When rhombohedral AlInN2 (space group No. 160) (lattice fixed to that of GaAlN2) is calculated with PBE+D2, the calculated smallest direct gap is 0.809 eV. Measurements on Al0.5In0.5N (alloy, wurtzite, P63mc) find an optical gap of 2.56 eV (film, sputtered on sapphire, degenerate n-type 10^20-10^21 cm-3, Burstein-Moss shifted). We ran vdW-DF-cx on tetragonal C2GeSi (space group No. 115) (+0.5% uniaxial strain parallel to [001]) and found that its calculated smallest direct gap is 1.865 eV. We ran HSE06@PBE on Mg3STe2 (space group I-4m2) and found that its calculated smallest direct gap is 2.906 eV. We ran GW (G₀W₀@PBE) on cubic HfPtSi (space group No. 216) and found that its calculated smallest direct gap is 2.731 eV. When 2H-carborundum (space group No. 186) (+3% equibiaxial strain in (0001)) is calculated with GLLB-SC, the calculated smallest direct gap is 5.090 eV. As measured, unstrained SiC (cubic, F-43m) has a smallest direct gap of 6.0 eV (300 K). When hexagonal LiNbO2 (lithium niobite) (space group No. 194) is calculated with WC, the calculated smallest direct gap is 1.670 eV. We ran PBE0 on tetragonal Al2AsSb (space group No. 115) (at 4 gigapascals) and found that its calculated smallest direct gap is 1.957 eV. We ran GGA-PBE on rhombohedral C2GeZr (space group No. 160) and found that its calculated smallest direct gap is 1.175 eV. When K3Sb (space group P63/mmc) is calculated with GW (G₀W₀@PBE), the calculated smallest direct gap is 0.776 eV. Measurements on it find a band gap of 1.1 eV (hexagonal, Na3As type, n-type). When rhombohedral aluminium carbide (space group No. 166) (at 5 gigapascals) is calculated with GGA-PBE, the calculated smallest direct gap is 2.023 eV. We ran optB86b-vdW on zinc-blende SiGe (space group F-43m) and found that its calculated smallest direct gap is 1.494 eV. When CaC2-I (space group I4/mmm) is calculated with GW (G₀W₀@PBE), the calculated smallest direct gap is 4.333 eV. When fluorite-type strontium dichloride (space group No. 225) (uniaxially strained by -4.5% along [111], zero transverse strain) is calculated with GGA-PBE, the calculated smallest direct gap is 5.508 eV. When unstrained SrCl2 (Fm-3m) is measured, the band gap is 7.5 eV (Cl K and L2). When cubic K2Te (dipotassium telluride) (space group No. 225) is calculated with GGA-PBE, the calculated smallest direct gap is 2.337 eV. We ran PBE0 on ScGaAlN3 (space group P3m1) and found that its calculated smallest direct gap is 4.084 eV. We ran PBE0 on trigonal C2SiTi (space group No. 156) and found that its calculated smallest direct gap is 2.319 eV.